Computed values

Compound	Space group	System	Functional	Result	expt.
rhombohedral Hf2CuAl3	R-3m	(10-11) face	r2SCAN+rVV10	surface energy γ 2.1 J/m²	-
tetragonal HfNi2Si3	I4/mmm	-	DFT (r2SCAN)	ρ 6.93 g/cm3; decomposition energy (negative if stable) 211 meV per atom; cohesive energy 5.39 eV atom⁻¹; electronic density of states at the Fermi level N(EF) 0.51 per eV per atom	-
chalcopyrite zinc silicon arsenide	-	-	HSE06+D3	magnetic moment per atom 0.0 Bohr magnetons per atom	-
monoclinic In2HfS3	P2_1/m	(101) face	r2SCAN+rVV10	surface energy γ 0.4 J/m²	-
tetragonal Cu4TiS4	I-42m	-	hybrid DFT (HSE06)	computed minimum vertical gap between the valence and conduction bands 2.79 eV; ρ 4.48 g/cm3; decomposition energy (negative if stable) -63 meV per atom	-
chalcopyrite copper gallium disulfide	-	-	r2SCAN, of the electrons alone, at long wavelengths	optical birefringence 0.011; refractive index 2.722	size of the birefringence 0.0057 (ne < no), refractive index 2.67 (chalcopyrite)
Ag2MgGeO4	Pc	temperature: 600, bands: hse06, carriers: electrons, doping: 19	perturbation theory (r2SCAN)	electronic contribution to the dielectric constant as entered in AMSET 4.1	-
orthorhombic Zn2Sn2SbP3	P222_1	-	DFT (r2SCAN)	ρ 4.91 g/cm3; decomposition energy (negative if stable) 50 meV per atom; cohesive energy 2.95 eV atom⁻¹	-
orthorhombic Sr4TlSn3	Pmm2	-	DFT (r2SCAN)	shear modulus 24 GPa; Young's modulus E 58 GPa	-
tetragonal LuCu4Al8	I4/mmm	-	DFT (r2SCAN)	cell volume per atom 15 Å³ per atom	-
MgCd3Se4	P-43m	-	hybrid DFT (HSE06)	formation enthalpy -0.9 eV atom⁻¹	-
monoclinic Ca2NdTaO6	P2_1	-	a fit to the RPA's screening (on r2SCAN's bands)	range-separation parameter 1.41 Å⁻¹	-
orthorhombic Cu2CdSnTe2S2	Fmm2	-	DFT (r2SCAN)	λ (r2SCAN, 0.05 holes/atom) 0.159; logarithmic average phonon frequency ω_log at 0.05 holes per atom in r2SCAN 9.0 meV; r2SCAN superconducting transition temperature from anisotropic theory with 0.05 holes per atom 0.0 K; r2SCAN-calculated critical temperature for superconductivity at a hole doping level of 0.05 per atom 0.0 K	-
hexagonal dihafnium sulfide (Hf2S)	P6_3/mmc	(0001) face	DFT (r2SCAN)	surface energy γ 1.5 J/m²	-
trigonal NiAuSb2	P-3m1	-	Ziman's formula (on r2SCAN's electron-phonon coupling, with PBEsol's spin-orbit correction)	temperature coefficient of the phonon-limited resistivity at 300 K (r2SCAN, with any spin-orbit correction) 0.346 % per K	-
La6FeSn2	Fm-3m	-	r2SCAN, at 300 K with vibrations	phonon-corrected volume V at 300 K from the r2SCAN meta-GGA 31.28 Å³ per atom	-
triclinic Bi3W2SbO12	P1	-	hybrid DFT (HSE06)	computed energy band gap 2.6 eV	-
monoclinic ScGa7N8	Cm	-	hybrid DFT (HSE06)	computed energy band gap 3.4 eV	-
monoclinic Ba3Ca2Si2N6	C2/c	-	DFT (r2SCAN)	magnetic moment per atom 0.0 Bohr magnetons per atom	-
orthorhombic In2AlP3	Imm2	-	r2SCANh	magnetic moment per atom 0.0 Bohr magnetons per atom	-
ZnPt3O6	Cmmm	-	r2SCAN+U	B0 221 GPa	-
rhombohedral Sn2BiTe	R-3m	-	r2SCAN+rVV10	shear modulus 17 GPa; Young's modulus E 46 GPa	-
tetragonal TaNi5Cu2	I4/mmm	-	DFT (r2SCAN)	B0 213 GPa	-
RuRh4	R-3m	(01-15) surface	DFT (r2SCAN)	surface energy γ 2.3 J/m²	-
BaNb4O6	P4/mmm	-	DFT (r2SCAN)	λ⟨ω²⟩ (r2SCAN, with any SOC correction) 352 meV²; α²F-weighted log-average phonon energy from r2SCAN, including any correction for SOC 29.5 meV; Bc(0 K) 0 mT	-
ordered scheelite-type bismuth iron molybdate	-	-	time-dependent r2SCAN	position of the main maximum of −Im(1/ε) in TD-DFT 20.8 eV	-
defect chalcopyrite cadmium aluminum selenide	I-4	-	a thermal average over PBEsol's bands (fitted to HSE06's, with spin-orbit coupling)	hole conductivity effective mass (HSE06 bands) 1.343 m0	-
orthorhombic cesium metatitanate (Cs2TiO3)	Cmcm	-	hybrid DFT (HSE06)	computed minimum vertical gap between the valence and conduction bands 5.12 eV; computed Eg (with SOC) 5.01 eV; ρ 5.03 g/cm3; decomposition energy (negative if stable) 40 meV per atom	-
monoclinic Cr3Te4	-	(100) face	DFT (r2SCAN)	workfunction 5.2 eV	Cr3Te4 (C2/m): work function 5.49 eV (film, 7 nm, synchrotron photoemission)
tetragonal Li2BaSiTe4	I-42m	-	DD-r2SCANH with spin-orbit coupling	computed energy band gap 1.8 eV	-
orthorhombic Rb2SnP2	Ibam	-	AMSET without the carriers' screening of phonons (r2SCAN's bands fitted to HSE06's, with spin-orbit coupling)	AMSET hole drift mobility at T = 300 K 5 cm²/(V s); p-type PF_max (AMSET, 300 K) 1.3 μW/(cm K²); S (AMSET, p = 10¹⁹ cm⁻³, T = 300 K) 335 μV K⁻¹; maximum p-type thermoelectric figure of merit at 300 K (assumed κL) 0.04; hole mobility μh at 300 K along the second-highest-mobility axis (AMSET) 5 cm²/(V s); polar optical phonon scattering rate of holes in the pure crystal at 300 K 260.8 per ps	-
Sc6CP2	P21/c	(10-2) surface	DFT-PBEsol	workfunction 3.2 eV	-